DFT results

With r²SCAN+rVV10, we obtain for TaNi2As2 in P-3m1, #164 a density of states within about 0.2 eV of the Fermi level of 0.410 states/eV per atom.
Calculations on HfMo3 in P4/mmm, #123 with HSE yield a calculated band gap of 0.00 eV.
With PBEsol+DMFT, we obtain for AlPtNiZn in I-4m2, #119 a largest lasting moment of a d shell in the paramagnet of 0.049 μB, a largest instantaneous moment of a d shell of 0.946 μB and a mass enhancement of the quasiparticles of 1.155.
Calculations on WFe2Ni in I4/mmm, #139 with OFR2 yield a volume of 11.7 Å³ per atom.
Calculations on BeZnS2 in Pmc2_1, #26 with SG4 yield a bulk modulus of 88 GPa.
With DFT-LDA, we obtain for HgZn3S2Se2 in Pmm2, #25 a transverse speed of sound in a polycrystal of 2.139 km/s and an elastic Debye temperature of 256.5 K.
Calculations on Na2InSbIBr5 in P1, #1 with mBEEF yield a calculated smallest direct gap of 2.024 eV.
Calculations on ScIn2AlN4 in R-3m, #166 with GGA-PBEsol yield an elastic constant C13 of 99.21 GPa, an elastic constant C33 of 409.2 GPa, an elastic constant C44 of 100.3 GPa, a Poisson's ratio (Hill average) of 0.259, a longitudinal speed of sound in a polycrystal of 7.349 km/s and a transverse speed of sound in a polycrystal of 4.191 km/s.
Calculations on BaHfAs2O8 in C2/m, #12 (P = 16 GPa) with TASK yield a calculated smallest direct gap of 5.545 eV.
Calculations on ordered Mg0.6Zn0.4S in I-4m2, #119 with EV93 yield a mean electronic relative permittivity of 4.265, a long-wavelength refractive index (mean over directions) of 2.065 and a birefringence (extraordinary less ordinary index) of -0.032.
Calculations on HfSiO4 in F-43m, #216 with r²SCAN (remark: without LO-TO splitting) yield a highest zone-center phonon of 1095 cm⁻¹. In experiments on HfSiO4 (I41/amd), the highest zone-centre phonon is 1022 cm⁻¹ (powder, Raman spectroscopy).
Calculations on HfAuIn in F-43m, #216 with r²SCAN yield a density of 12.29 g/cm³, a mean distance to the nearest neighbour of 2.781 Å, a lattice constant a of 6.422 Å and a mean distance from the Hf site to its 4 nearest neighbours of 2.781 Å.